Computed values

According to r²SCAN, Ca1 Na1 Sb1 (Pnma) has a net magnetic moment of 0.00 μB/atom.
According to r2SCAN+rVV10, Cl4 F2 K2 V1 (C2/m) has a volume of 22.2 Å³/atom.
At the r²SCAN level, Fe1 H1 Na2 O3 (Cc) shows a formation energy of -1.57 eV/atom.
At the RPBE level, TbAuSn (P63mc) (compare: structure) (remark: 4f levels left out) shows a volume in RPBE of 24.77 Å³ per atom and a formation energy in RPBE of -0.799 eV per atom.
According to HSEsol, MgAgAs (F-43m) has a theoretical band gap of 0.13 eV.
At the HSE level, Ca2 O6 Sr1 W1 (P2₁) shows a theoretical band gap of 4.68 eV.
According to HSE, Ca1 Cl1 N1 Sr1 (P2₁/m) has a theoretical least direct gap of 3.15 eV.
According to r2SCAN+U+rVV10, Na2Mn3Cl8 (R-3m) has a volume of 23.6 Å³/atom. In experiments on it, the volume is 24.19 Å³/atom (diffraction).
At the r²SCAN level, Mn3As2 (P4/nmm) shows a largest atomic moment of 4.01 μB, a magnetisation of 0.00 T, a size of the spin polarisation at Fermi level of 0.0 % and a lead of parallel spins over the best other order of -291 meV per magnetic atom. Experiment gives Mn3As2 (C2/m) an ordered moment of 4.48 μB (for Mn, give or take 0.13, the largest of four Mn sites, at 3 K, by neutron diffraction, on a powder) and a net moment of 0.198 μB/atom (in a field of 10 kOe, at a low temperature, by magnetometry, on a powder).
According to r2SCAN+rVV10, Cs2 F5 O1 Ta1 (I4mm) has a net magnetic moment of 0.00 μB/atom.
According to r2SCAN+rVV10, Cs1 In1 O6 Pb2 (C2/m) has a volume of 20.3 Å³/atom.
At the GGA-PBE level, B3 Gd2 Si2 (Immm) shows a formation energy of -0.57 eV/atom.
According to HSEsol, Cs4Be2TeS3 (Pmc21) has a volume of 31.2 Å³/atom.
At the r²SCAN level, As1 Ba1 Ca1 Sb1 (P2₁2₁2₁) shows a theoretical band gap of 0.34 eV.
At the r²SCAN level, Ag1 Fe1 Mn2 Se4 (I-42m) shows a volume of 24.4 Å³/atom.
According to r²SCAN, N2 S1 Zr2 (P-3m1) has a bulk modulus of 168 GPa.
According to r2SCAN+rVV10, La1 Sb1 Th1 (P4/nmm) has a bulk modulus of 64 GPa.
According to r²SCAN, bismuth trifluoride (P6₃/mmc) has a formation energy of -2.57 eV/atom. Measurements on BiF3 (cubic, Fm-3m) find a formation enthalpy of -910.4 kJ/mol (298 K).
According to r2SCAN+U, Br5 Cs2 Mn1 (P4/mmm) has a lead of parallel spins with both orders on one structure of -37.1 meV per magnetic atom, a change of the lead of parallel spins for each 1% more volume of -0.33 meV per magnetic atom, an excess volume of parallel spins over the opposed order of -0.16 % and a size of the moments with parallel spins over that in the opposed order of 1.01.
According to HSEsol, Cs1 I6 Pb2 Rb1 (Fm-3m) has a net magnetic moment of 0.00 μB/atom.
At the r2SCAN+rVV10 level, KFeF4 (P21/c) shows a formation energy of -2.83 eV/atom.
At the r²SCAN level, BaCdSnTe4 (I-4) shows a formation energy of -0.84 eV/atom.
At the HSE level, As4 Cs2 O7 (C2) shows a theoretical least direct gap of 4.86 eV.
According to HSEsol, Al4 As1 P3 (P-43m) has a net magnetic moment of 0.00 μB/atom.
At the GGA-PBE level, B2 Fe1 Nb2 (P4/mbm) shows a net magnetic moment of 0.00 μB/atom.
At the r2SCAN+rVV10 level, LiVO3 (Pnma) shows a bulk modulus of 62 GPa.
According to r2SCAN+rVV10, HfZr4Sb4 (P-6c2) has a volume of 21.9 Å³/atom.
According to r²SCAN, Co2 Li3 O6 Ru1 (C2/m) has a largest atomic moment of 0.62 μB, a magnetisation of 0.00 T and a lead of parallel spins over the best other order of -4 meV per magnetic atom.
At the r2SCAN+rVV10 level, BaPb(CO3)2 (R3m) shows a theoretical band gap of 3.62 eV.
According to r2SCAN+rVV10, I10 La6 Pd1 (P-1) has a density of 5.19 g/cm³, an energy above competing phases of 44 meV/atom and a cohesive energy of 4.12 eV/atom.
According to r²SCAN, B4 Ir4 K1 (I4/m) has a volume of 12.8 Å³/atom.
At the r2SCAN+U level, Ni7 O8 (P2/m) (remark: the magnetic order is undecided) shows a net magnetic moment of 0.27 μB/atom.